r2SCAN0 run on C40 TaSi2 (P6422) finished: volume = 14 Å³ per atom; vs expt.: volume = 14.47 Å³/atom (diffraction)